Calculated properties

Ca5Si3 [I4/mcm, #140]
functional: PET-OMat-S (machine-learned potential)
volume per atom: 27.0 Å3/atom
expt.: volume = 27.13 Å³/atom (diffraction)

ordered Sn0.25Si0.75O2 [C2, #5]
functional: SevenNet-0 (machine-learned potential)
volume per atom: 16.5 Å3/atom

AsBGaSb [R3m, #160]
functional: DFT-PBE
volume per atom: 20.4 Å3/atom

Ag2GaLi [Fm-3m, #225]
functional: DFT (LDA)
volume per atom: 14.6 Å3/atom

BiLiO6Zr2 [R3, #146]
functional: DFT-PBEsol
volume per atom: 13.1 Å3/atom

MnO6WY [C2/c, #15]
functional: PBE+U
volume per atom: 12.8 Å3/atom

silver aluminum telluride [P-3m1, #164], biaxially strained by +1.5% in the (0001) plane
functional: PW91
volume per atom: 25.8 Å3/atom
expt.: unstrained AgAlTe2 (I-42d): volume = 29.31 Å³/atom (diffraction)

Ba2O6TiZr [Fm-3m, #225], at p = 7.5 GPa
functional: rigid-ion Morse (force field)
volume per atom: 13.2 Å3/atom

ordered Cd0.25Zn0.75S [P3m1, #156], biaxially strained by -0.75% in the (10-10) plane
functional: Stillinger-Weber (force field)
volume per atom: 20.8 Å3/atom

CoRhRu2 [P2/m, #10]
functional: rVV10
volume per atom: 13.5 Å3/atom

ordered Ta0.5Nb0.5N [Cm, #8]
functional: PET-MAD-S 1.6 (machine-learned potential)
volume per atom: 10.9 Å3/atom

Ag4NiPdSn2 [Pm, #6], biaxially strained by +3% in the (001) plane
functional: DFT-PBEsol
volume per atom: 17.0 Å3/atom

Al3AsNP [P3m1, #156]
functional: DFT-PBE
volume per atom: 18.2 Å3/atom

VSi5C6 [P-4m2], at 2.5 GPa
functional: GFN1-xTB (tight binding)
volume per atom: 11.0 Å3/atom

C4Si3Ti [P3m1, #156]
functional: GFN1-xTB (tight binding)
volume per atom: 11.3 Å3/atom

Ru7Co [Amm2]
functional: GFN1-xTB (tight binding)
volume per atom: 13.6 Å3/atom

AgAuNi4Sn2 [R3m, #160]
functional: DFT-PBEsol
volume per atom: 14.5 Å3/atom

InN4ScY2 [R3m, #160], at p = 4 GPa
functional: DFT-PBEsol
volume per atom: 12.8 Å3/atom

Mg2S3SeZn2 [Amm2, #38]
functional: DFT-PBE
volume per atom: 22.5 Å3/atom

BeHg2S2Se [P3m1, #156]
functional: DFT-r2SCAN
volume per atom: 22.9 Å3/atom

LaPbAlNbO6 [F-43m], +2% biaxial strain in the (111) plane
functional: DFT-r2SCAN
volume per atom: 12.3 Å3/atom

Ga2SeTe3Tl2 [Fmm2, #42]
functional: DFT-PBEsol
volume per atom: 28.4 Å3/atom

calcium magnesium nitride [P-3m1, #164]
functional: RPBE
volume per atom: 14.0 Å3/atom

C2VZr [P4/mmm, #123]
functional: DFT-PBE
volume per atom: 11.2 Å3/atom